Simulation summary

At the MACE-MPA-0 (machine-learned potential) level, orthorhombic AlSc4N5 (Immm) shows a cell volume per atom of 11 Å^3/atom.
According to r2SCAN meta-GGA, monoclinic AlInN2 (Cm) (uniaxial strain ε = +2.4% along [010]) has a longest Al bond length in the first coordination shell of 2.010 Å and an average transverse strain of -0.654 %.
At the GGA-PBEsol level, Rh (Fm-3m) (at 10 GPa) shows a unit-cell edge length a of 3.740 Å, a density of 13.06 g/cm3, a mean nearest-neighbour (NN) spacing of 2.645 Å, a shortest Rh–X distance (X in the first shell) of 2.645 Å, a longest Rh bond length in the first coordination shell of 2.645 Å and a volumetric change of -3.070 %. Experimentally, Rh (fcc, Fm-3m) at ambient pressure has a = 3.803 Å (293 K) and a density of 12.48 g/cm³.
According to PBE0@PBE, 4H-SiC has a computed minimum direct band gap of 5.087 eV. In experiments on SiC (cubic, F-43m), the smallest direct gap is 6.0 eV (300 K).
At the MACE-MPA-0 (machine-learned potential) level, trigonal Zn2Cd3SnO6 (P3m1) (remark: without LO-TO splitting) shows a highest Γ-point phonon frequency of 531 cm⁻¹.
According to SevenNet-l3i5 (machine-learned potential), rhombohedral Mg6Sb3As (R-3m) has a formation energy of -0.3 eV atom⁻¹.
At the MACE-MPA-0 (machine-learned potential) level, orthorhombic Pb2Hg2Mn (Fmmm) shows a bulk elastic modulus of 34 GPa.
According to GW (G0W0 from PBEsol), wurtzite InP (P63mc) has a computed electronic band gap of 1.2 eV. As measured, InP (P63mc) has a band gap of 1.42 eV (nanostructure, 300 K, photoluminescence).
According to GGA-PBEsol, rock salt AgBr (Fm-3m) (-1% biaxial strain parallel to (111)) (remark: without LO-TO splitting) has a highest Γ-point phonon frequency of 93 cm⁻¹. Measurements on unstrained AgBr (Fm-3m) find a highest zone-centre phonon of 85 cm⁻¹ (25 K, far-infrared reflection).
According to HSE06@PBE, In7GaTeSe7 (P3m1) (+1.5% shear strain between [11-20] and [1-100]) has a computed minimum direct band gap of 0.633 eV.
According to r2SCAN meta-GGA, cubic HfO2 (Fm-3m) has a shear modulus (VRH average) of 126.2 GPa, a VRH-averaged elastic modulus E of 328.8 GPa, a second-order elastic constant C12 of 107.8 GPa, a second-order elastic constant C44 of 75.47 GPa and a ν_VRH of 0.303. In experiments on HfO2 (P21/c), the shear modulus is 109.2 GPa (powder, sonic resonance at room temperature). In experiments on HfO2 (monoclinic, P21/c), the Young's modulus is 240 GPa (298 K). In experiments on HfO2 (phase not stated), the Poisson's ratio is 0.25 (bulk value).
According to PET-OMat-S (machine-learned potential), rhombohedral In4NPAs2 (R3m) (remark: without LO-TO splitting) has a highest Γ-point phonon frequency of 474 cm⁻¹.